Computed values

Task: estimate the HSEsol result for Cd2 Se1 Te1 [R-3m].
Answer: computed band gap 0.00 eV

Q: What does HSE give for LT-TiPtGe?
A: The computed band gap is 1.64 eV.

Task: estimate the GGA-PBEsol result for Ca1 Hg4 Se4 Te2 Zn1 [Cm] (pressure: 4 GPa).
Answer: computed band gap 0.27 eV

Q: What does HSE give for wurtzite-derived Mg2PN3 (ε_[001] = +0.5%, uniaxial)?
A: The computed band gap is 5.08 eV.
When unstrained Mg2PN3 (Cmc21) is measured, the band gap is 5.3 eV (powder, N K-edge X-ray emission and absorption spectroscopy).

Q: What does MS1 give for Ba3La [Cmmm] (on the lattice of Ba3Sr)?
A: The computed band gap is 0.00 eV.

Task: estimate the LDA result for Br1 Cl1 In1 O2 Sc1 [Pmm2].
Answer: computed band gap 2.56 eV

Task: estimate the OFR2 result for Mo1 Pt2 [Immm] (under biaxial strain of -1.6% in the (100) plane).
Answer: computed band gap 0.00 eV

Q: What does DD-r2SCANH give for Br2 Li1 Rb1 [Immm]?
A: The computed band gap is 7.30 eV.

Task: estimate the TASK result for Ge1 Li2 Mo1 N4 [I-4] (under biaxial strain of +1% in the (001) plane).
Answer: computed band gap 2.37 eV

Q: What does LDA (VWN) give for Hf3As4 [I-43d]?
A: The computed band gap is 0.00 eV.

Task: estimate the rev-vdW-DF2 result for KCl2 [I4/mmm].
Answer: computed band gap 2.21 eV

Q: What does rev-vdW-DF2 give for NiPt [R-3m]?
A: The computed band gap is 0.00 eV.
As measured, Pt0.5Ni0.5 (alloy, disordered fcc, Fm-3m) has a band gap of 0 eV (a metal, no gap).

Task: estimate the HSE result for Ca1 Ga2 N4 Si1 [I-42m].
Answer: computed band gap 3.11 eV

Task: estimate the WC result for Ca1 F6 Pd1 [Fm-3m].
Answer: computed band gap 2.03 eV

Q: What does HSE12 give for TaVMn [Imma] (remark: doubtful: it relaxed to a cell whose proportions differ from the given one's by over 8%)?
A: The computed band gap is 0.00 eV.

Q: What does r2SCAN+SOC give for Al1 In1 Sc1 Sn1 [P-1]?
A: The computed band gap is 0.00 eV.

Q: What does r2SCAN+rVV10 give for YCuAg [C2/m]?
A: The computed band gap is 0.00 eV.

Q: What does HISS give for BaRu2O6 [P-31m]?
A: The computed band gap is 0.00 eV.

Q: What does optPBE-vdW give for Cu1 Mo2 Pt1 [Pmm2]?
A: The computed band gap is 0.00 eV.

Task: estimate the PBEsol0 result for Al1 As4 Ga1 In2 [P3m1].
Answer: computed band gap 1.17 eV

Task: estimate the LDA result for Cd4 Se1 Te3 [P-4m2].
Answer: computed band gap 0.50 eV

Task: estimate the GGA-PBEsol result for Ge1 N1 Sc2 Ti1 [P4/mmm] (using the Sc2TiSnN cell parameters).
Answer: computed band gap 0.00 eV

Task: estimate the DD-r2SCANH result for Ga2 O3 [Pbcn].
Answer: computed band gap 5.47 eV
Experiment gives Ga2 O3 (β, monoclinic) a band gap of 4.8 eV (approximate).

Q: What does WC give for Al2 As1 Sb1 [P4/mmm] (ε_[110] = +2.4%, uniaxial)?
A: The computed band gap is 0.00 eV.